Li4Ag2ZnGe (space group R3m) by SevenNet-0 (machine-learned potential) -> volume 15.8 Å³ per atom
Ni2Pt2GeSi3 (space group Pm), under 10 GPa by DFT-PBEsol -> volume 13.1 Å³ per atom
β-NaS by PET-OMat-S (machine-learned potential) -> volume 22.6 Å³ per atom [measured: NaS (R-3m): volume 26.23 Å³/atom (diffraction)]
laitakarite (Bi4Se3) (space group R-3m), +0.8% biaxial strain in the (0001) plane by GFN1-xTB (tight binding) -> volume 27.6 Å³ per atom [measured: unstrained Bi4Se3 (R-3m): volume 30.08 Å³/atom (diffraction)]
fluorite-type SnO2 by DFT-r2SCAN -> volume 10.9 Å³ per atom [measured: SnO2 (P42/mnm): volume 11.92 Å³/atom (diffraction)]
CoNiGeSi (space group P2_1) by DFT-PBEsol -> volume 11.6 Å³ per atom
TaW2MoN4 (space group Amm2) by MS2 -> volume 10.2 Å³ per atom
Rh (space group Fm-3m) by PET-OMat-S (machine-learned potential) -> volume 14.0 Å³ per atom [measured: volume 13.75 Å³/atom (diffraction)]
InTaO4 (space group P-4m2) by MACE-MPA-0 (machine-learned potential) -> volume 11.6 Å³ per atom [measured: InTaO4 (P2/c): volume 11.98 Å³/atom (diffraction)]
chalcopyrite CuInSe2 (space group I-42d), under 2 GPa by SevenNet-l3i5+D3(BJ) (machine-learned potential) -> volume 23.7 Å³ per atom [measured: CuInSe2 (I-42d) at ambient pressure: volume 24.30 Å³/atom (293 K, diffraction)]
Ca2SrZr3O9 (space group P4/mmm) by SevenNet-l3i5 (machine-learned potential) -> volume 14.5 Å³ per atom
Pb2SSe (space group P-3m1) by SevenNet-l3i5 (machine-learned potential) -> volume 35.2 Å³ per atom
Hf3NbTi2N6 (space group C2/m) by DFT-PBEsol -> volume 10.6 Å³ per atom
NbOCl3 (space group P-42_1m), uniaxially strained by +1.2% along [100] by rev-vdW-DF2 -> volume 23.0 Å³ per atom [measured: unstrained NbOCl3 (P-421m): volume 23.43 Å³/atom (diffraction)]
PbSi5Ge4C2 (space group Cm), biaxial ε_∥ = +1.5%, (001) plane by DFT-PBEsol -> volume 18.9 Å³ per atom
B2 MnZn (space group Pm-3m), +1.6% biaxial strain in the (001) plane by DFT-r2SCAN -> volume 14.2 Å³ per atom [measured: unstrained MnZn (Pm-3m): volume 14.47 Å³/atom (diffraction)]
Ba3Sr3Pb2S2 (space group P-4m2) by revPBE -> volume 41.3 Å³ per atom
zinc-blende GaSb, biaxial ε_∥ = -4.5%, (111) plane by RPBE -> volume 28.8 Å³ per atom
CoFe (space group P-6m2), +2% uniaxial strain along [0001] by DFT-PBE (remark: doubtful) -> volume 10.4 Å³ per atom [measured: unstrained CoFe (Pm-3m): volume 11.66 Å³/atom (diffraction)]
Mo2Re2S5Se3 (space group Pm), uniaxially strained by +1.6% along [010] by PBE+D3(BJ) -> volume 18.0 Å³ per atom
WMoS3Te (space group P3m1) by PBE+D3(BJ) -> volume 18.9 Å³ per atom
HfO2 (space group Pca2_1), uniaxially strained by +1.6% along [100] by PET-OMat-S (machine-learned potential) -> volume 11.4 Å³ per atom [measured: unstrained HfO2 (P21/c): volume 11.53 Å³/atom (diffraction)]
Sn3Se2Te (space group I4/mmm), biaxial ε_∥ = -2%, (100) plane by PET-MAD-S 1.6 (machine-learned potential) -> volume 28.5 Å³ per atom
W2CoNi (space group P4/mmm) by PET-OMat-S (machine-learned potential) (remark: not the ground state) -> volume 13.5 Å³ per atom